First-principles data

- HfTaCu (No. 129): MS-PBEl mean atomic volume 16.9 Å^3/atom
- MnRu₃Sn₈ (No. 89): PBEsol mean atomic volume 19.3 Å^3/atom
- Au₂CaSnS₃Te (No. 8): PET-MAD-S 1.6 (machine-learned potential) mean atomic volume 26.8 Å^3/atom
- Pt3Ag2Cu (P-3m1): r2SCAN mean atomic volume 15.2 Å^3/atom
- ordered Hg₀.₄Cd₀.₆S₀.₈Se₀.₂ (No. 160), +3% biaxial strain in the (0001) plane: vdW-DF2 mean atomic volume 30.5 Å^3/atom
- ordered NbAs₀.₂₅P₀.₇₅ (No. 5): PET-OMat-S (machine-learned potential) mean atomic volume 16.6 Å^3/atom
- SnC5Si2 (Amm2): HSE06 mean atomic volume 13.0 Å^3/atom
- IrAgCu₃ (No. 8), +2.4% biaxial strain in the (001) plane: HSE06 mean atomic volume 14.0 Å^3/atom
- Cs2LiLuCl6 (Fm-3m): PET-OMat-S (machine-learned potential) mean atomic volume 29.2 Å^3/atom
- Mg2NbN3 (C2/c): PET-OMAD-S (machine-learned potential) mean atomic volume 12.2 Å^3/atom
- Ta₄ZnC₂P (No. 187): r2SCAN mean atomic volume 13.9 Å^3/atom
- Ba2GaAl (R3m), +3% biaxial strain in the (0001) plane: HSE06 mean atomic volume 43.1 Å^3/atom
- ordered SnS₀.₅Se₁.₅ (No. 2): rVV10 mean atomic volume 26.8 Å^3/atom
- MnFe₂ZnN (No. 123), +2% biaxial strain in the (110) plane: HSE06 mean atomic volume 12.1 Å^3/atom
- Ba2Mg2Al (C2/m): PBEsol mean atomic volume 33.8 Å^3/atom
- Rh (No. 139): WC mean atomic volume 14.0 Å^3/atom; vs experiment: Rh (Fm-3m): volume = 13.75 Å³/atom (diffraction)
- RbAlSi (No. 194): vdW-DF3-opt2 mean atomic volume 30.0 Å^3/atom
- Ag₂Au (No. 139), +2% biaxial strain in the (001) plane: PBEsol mean atomic volume 16.8 Å^3/atom
- CsLiSnBr2Cl4 (C2): PBEsol mean atomic volume 32.9 Å^3/atom
- K₂CaSnO₄ (No. 10): r2SCAN mean atomic volume 14.9 Å^3/atom
- ScCuO₂ (No. 12): AM05 mean atomic volume 12.6 Å^3/atom; vs experiment: ScCuO2 (P63/mmc): volume = 12.77 Å³/atom (50 K, diffraction)
- TiHf2V (F-43m): MACE-MPA-0 (machine-learned potential) mean atomic volume 18.8 Å^3/atom
- TaRuNiCu (No. 47), -2.4% biaxial strain in the (001) plane: r2SCAN mean atomic volume 12.8 Å^3/atom
- Ni₂B (No. 140), at 8 GPa: HSE06 mean atomic volume 8.3 Å^3/atom; vs experiment: Ni2B (I4/mcm) at ambient pressure: volume = 8.82 Å³/atom (diffraction)